DFT results

GaInS3 (space group R3c) (-3% (0001) biaxial strain) was studied in PBE0, where its calculated band gap equals 2.07 eV. In the lab, unstrained GaInS3 (P61) shows a band gap of 2.73 eV (imaging spectroscopic ellipsometry).